At the r2SCAN+U level, Ba2HoCu2CoO7 in #26 (remark: 4f levels left out) shows a calculated electronic band gap of 0.43 eV.
According to DFT-HSE06, AgIn2PSe2 in #119 has a calculated electronic band gap of 0.86 eV.
According to HSE06 with spin-orbit coupling, Ga7AlAs8 in F-43m has a calculated electronic band gap of 1.35 eV.
At the an optimally tuned hybrid with spin-orbit coupling level, BaSn3O4 in #190 shows a calculated electronic band gap of 3.12 eV.
At the DFT-r2SCAN level, InAsSe in #156 shows a calculated electronic band gap of 0.00 eV.
At the HSEsol level, Cu2O in #224 shows a calculated electronic band gap of 2.05 eV. In the lab, it shows a band gap of 2.16 eV.
At the DFT-HSE06 level, Mg2V2O7 in #2 shows a calculated electronic band gap of 4.20 eV.
According to vdW-DF-cx, TaMoTe4 in #31 has a calculated electronic band gap of 0.00 eV.
At the DFT-HSE06 level, InSe in #139 shows a calculated electronic band gap of 0.13 eV. As measured, InSe (layered) has a band gap of 1.29 eV (indirect).
At the DFT-HSE06 level, Mg2HgF6 in #162 shows a calculated electronic band gap of 5.04 eV.
At the r2SCAN+rVV10 level, Heusler ScNi2Sn shows a calculated electronic band gap of 0.00 eV.
According to DFT-r2SCAN, Sc2Ta2C3 in #12 has a calculated electronic band gap of 0.00 eV.
According to DFT-HSE06, LaRhTeO6 in #163 has a calculated electronic band gap of 4.12 eV.
At the an optimally tuned hybrid with spin-orbit coupling level, Cu3PSe3S in Cm shows a calculated electronic band gap of 1.10 eV.
According to DFT-HSE06, beta-TeO2 has a calculated electronic band gap of 3.34 eV. In experiments on it, the optical gap is 3.7 eV (optical absorption).
At the DFT-HSE06 level, Ba3GaAs3 in Cmce shows a calculated electronic band gap of 1.10 eV.